Calculated properties

BeTe (space group F-43m) by PET-OMat-S (machine-learned potential) (remark: without LO-TO splitting) → highest-frequency Γ mode without LO–TO splitting 458 1/cm; vs experiment: BeTe (F-43m): highest zone-centre phonon = 461 cm⁻¹ (film, Raman scattering)